YbNi4P2 (P42/mnm): theory against experiment

Lattice constant c
- calculated, r2SCAN meta-GGA: 3.537 Å
- experiment: 3.588 Å (diffraction)